First-principles data

Formula	Space group	Case	Method	Remark	Result	lab value
4H-ZnS	No. 186	(11-20)-oriented surface, 7.6 Å slab	LDA	doubtful: it includes the strain energy of another functional's geometry	γ_surf 0.62 J m-2	-
rutile-type ZrO2	P42/mnm	-	r²SCAN	-	theoretical largest energy gap near the Fermi level 4.128 eV; theoretical energy of the lowest unoccupied state relative to the highest occupied state 4.128 eV	ZrO2 (phase not stated): band gap = 5.8 eV (gate oxide)
yttrium scandium aluminum nitride YScAlN3	No. 156	(11-20)-oriented surface, 9.5 Å slab	GGA-PBEsol	-	theoretical bandgap 0.91 eV	-
CoPtSi2	Pmc21	-	PET-OMat-S (machine-learned potential)	-	Voigt–Reuss–Hill shear modulus 82.73 GPa; E_VRH 215.6 GPa	-
Ga2AlP2As	P3m1	-	HSE06@PBE	-	theoretical min. direct gap 2.168 eV	-
perovskite BaZrS3	No. 62	-	HSE	-	theoretical largest energy gap near the Fermi level 1.765 eV; theoretical energy of the lowest unoccupied state relative to the highest occupied state 1.765 eV	band gap = 1.85 eV (distorted perovskite, ceramic, optical measurement)
Ge3N4	P31c	neutral Ge vacancy (site 2 of 2), 28-atom cell	GGA-PBEsol	-	average displacement of first-nearest-neighbor atoms away from the defect site 0.048 Å; max. displacement of host atoms 0.305 Å	-
trigonal Te	P3121	neutral Te interstitial, 27-atom cell, from the pure elements	PBE+D3(BJ)	doubtful	E_form 2.23 eV	-